cesium silver bismuth bromide [No. 225] (lattice parameters and atomic positions from r2SCAN+rVV10) was studied in LC-ωPBE, where its calculated band gap equals 6.4 eV. When it is measured, the band gap is 1.95 eV (double perovskite, diffuse reflectance).
Within PBE0, γ-cesium lead iodide (lattice parameters and atomic positions from r2SCAN+rVV10) is found to have a calculated band gap of 2.9 eV.
cadmium telluride was studied in HSEsol, where its highest phonon at Γ with LO-TO splitting equals 169 cm⁻¹ and its LO phonon at Γ equals 169 cm⁻¹. Experiment gives CdTe (F-43m) a zone-centre LO phonon of 170 cm⁻¹ (zincblende, 300 K).
α-lithium nitride was studied in PET-MAD (a learned potential that was trained on r2SCAN), at its own relaxed structure and not DFT's, where its volume equals 11 Å³ per atom. Measurements on it find a volume of 11.36 Å³/atom (diffraction).
Within PBE0, L12 YPd3 [No. 221] is found to have a net moment of 0.0 μB per atom.
OsO4 [C2/c] was studied in vdW-DF3-opt2, where its lattice constant a equals 9.307 Å, its lattice constant b equals 4.427 Å, its lattice constant c equals 8.477 Å and its cell angle β equals 116.55 degrees.
tetragonal potassium superoxide [No. 139] was studied in r2SCAN+rVV10, where its calculated band gap equals 0.0 eV.
strontium nitrate [No. 205] was studied in r2SCANh, where its elastic constant C33 equals 48.1 GPa, its elastic constant C44 equals 19.2 GPa and its elastic constant C66 equals 19.2 GPa. As measured, it has a C44 of 14.32 GPa (single crystal).
Within r2SCAN, IrGe [No. 62] is found to have an energy of formation of -0.3 eV per atom. When IrGe (Pnma) is measured, the formation enthalpy is -66.2 kJ/mol (by direct synthesis calorimetry).
Within HSEsol, epsilon-tellurium tetraiodide is found to have a calculated least direct gap of 2.46 eV.
Within vdW-DF2, Pb5S2I6 [C2/m] is found to have a lattice constant a of 15.177 Å, a lattice constant b of 4.630 Å, a lattice constant c of 15.389 Å and a cell angle β of 98.46 degrees. When Pb5S2I6 (C2/m) is measured, a = 14.338, b = 4.437, c = 14.552 Å (single crystal, single-crystal X-ray diffraction, on the paper's own axes).
calcium hexaboride [No. 221] was studied in SCAN, where its energy of formation equals -0.5 eV per atom. As measured, it has a formation enthalpy of -28.6 kcal/mol, or -0.177 eV/atom (298 K).
orthorhombic yttrium fluoride was studied in vdW-DF-cx, where its lattice constant a equals 6.361 Å, its lattice constant b equals 6.858 Å and its lattice constant c equals 4.379 Å. Experiment gives it a = 6.367, b = 6.858, c = 4.393 Å (orthorhombic beta-YF3 type, 293 K, Pnma setting, X-ray diffraction, on the paper's own axes).
Within B3LYP, Pb2Nb2O3(SeO3)4 [No. 15] (using the r²SCAN-relaxed structure) is found to have a calculated least direct gap of 4.28 eV.
Within r2SCAN0, C40 chromium disilicide is found to have an energy of formation of 0.1 eV per atom. Experiment gives it a formation enthalpy of -19.14 kcal/mol, or -0.2767 eV/atom (298 K).
arsenic pentoxide [No. 19] was studied in AM05, where its volume equals 12 Å³ per atom. In the lab, As2O5 (P212121) shows a volume of 12.07 Å³/atom (diffraction).